Simulation summary

crystal; space group; system; theory; volume [Å³ per atom]; measured
TiInN2; C2/m; +0.5% uniaxial strain along [010]; DFT-PBE; 11.6; -
lithium metal (Li); Im-3m; -; PET-OMat-S (machine-learned potential); 20.2; volume 21.63 Å³/atom (293 K, diffraction)